Simulation summary

According to PET-OMat-S (machine-learned potential), FeTi2S4 in F-43m (+1.5% biaxial strain in the (111) plane) has a cell volume per atom of 18.2 Å^3/atom.
At the DFT (r2SCAN) level, Fe3O4 in Cmcm (at 5 GPa) (remark: not the ground state) shows a cell volume per atom of 9.6 Å^3/atom. When Fe3O4 (Fd-3m) at ambient pressure is measured, the volume is 10.57 Å³/atom (diffraction).
At the rVV10 level, C20H8N2S4 in P21 (at 3 GPa) shows a cell volume per atom of 10.4 Å^3/atom. Measurements on C20H8N2S4 (P21) at ambient pressure find a volume of 12.16 Å³/atom (298 K, diffraction).
At the PET-MAD-S 1.6 (machine-learned potential) level, Ni4V2Ge5 in Ibam (+2% uniaxial strain along [100]) shows a cell volume per atom of 13.8 Å^3/atom.
At the DFT (r2SCAN) level, CaZnSn in P63/mmc shows a cell volume per atom of 25.1 Å^3/atom. Experiment gives CaZnSn (P63mc) a volume of 23.86 Å³/atom (diffraction).
According to hybrid DFT (HSE06), Ta2Co2AlP in I-42d has a cell volume per atom of 14.5 Å^3/atom.
At the DFT (r2SCAN) level, WMoCo8Al2 in P3m1 (remark: doubtful) shows a cell volume per atom of 12.1 Å^3/atom.
At the rev-vdW-DF2 level, H2TeNF5 in P2_1 shows a cell volume per atom of 12.2 Å^3/atom. When it is measured, the volume is 12.69 Å³/atom (160 K, diffraction).
At the DFT (r2SCAN) level, Au2CdGeSe3Te in Cm shows a cell volume per atom of 27.2 Å^3/atom.
At the DFT (r2SCAN) level, KLaI4 in P4/mmm shows a cell volume per atom of 43.6 Å^3/atom.
At the SevenNet-0 (machine-learned potential) level, Rb2ScSbSe4 in P2/m shows a cell volume per atom of 30.3 Å^3/atom.
At the SevenNet-0+D3(BJ) (machine-learned potential) level, oxammite (C2H10N2O5) (+2.4% biaxial strain in the (100) plane) shows a cell volume per atom of 8.3 Å^3/atom. As measured, unstrained C2H10N2O5 (P21212) has a volume of 8.30 Å³/atom (diffraction).
At the rVV10 level, C10H10O4S2 in P-1 shows a cell volume per atom of 9.8 Å^3/atom. Experimentally, it has a volume of 10.29 Å³/atom (296 K, diffraction).
According to DFT-PBEsol, Sc4Bi3Se in Cmmm (P2/m order) has a cell volume per atom of 24.6 Å^3/atom.
At the DFT-PBEsol level, MnAu4Mg3 in I4/mmm (+1.5% biaxial strain in the (001) plane) shows a cell volume per atom of 16.9 Å^3/atom.
At the DFT-PBEsol level, Cu2SnSe2Te in Imm2 shows a cell volume per atom of 24.3 Å^3/atom.